Bi3Sb5 (bismuth antimonide) (space group R3m, rhombohedral) | PBE0 (remark: doubtful: the k-points may have missed a band edge, or a crossing of bands) | theoretical band gap Eg 0.94 eV
PbAl2ZrO6 (lead aluminum zirconium oxide) (space group R32, rhombohedral) | HSE06@PBE | theoretical band gap Eg 3.63 eV
GeIn2S (space group R3m, rhombohedral) | r²SCAN+SOC | DOS near EF (about ±0.2 eV) 0.158 states/eV per atom | mean Fermi velocity ⟨vF⟩ 3.762 10⁵ m/s
Ru2CoPtSi8 (space group R-3m) | r2SCAN meta-GGA (remark: doubtful: it includes the strain energy of another functional's geometry) | ΔEf -0.34 eV atom⁻¹
Sc3Al2InN6 (scandium aluminum indium nitride) (space group C2/m, monoclinic) | DFT (PBE) | conduction-band effective mass 0.28 mₑ
ordered GeS1.25Te0.75 (space group Pm, monoclinic) | SevenNet-0 (machine-learned potential) (remark: doubtful: it includes the strain energy of another functional's geometry) | ΔEf -0.13 eV atom⁻¹
trigonal Te (space group P3121), +2% biaxial strain in the (0001) plane, other dimensions held | PET-MAD-S 1.6+D3(BJ) (machine-learned potential) (remark: without LO-TO splitting) | highest phonon wavenumber at q = 0 (without LO–TO splitting) 137 cm⁻¹ [measured: unstrained Te (crystalline tellurium, P3121): highest zone-centre phonon 142 cm⁻¹ (Raman scattering)]
PdPt2Ni2 (space group Imm2), on the lattice of CoPt2Ni2 | DFT (PBE) | magnetic moment 0.47 μB per atom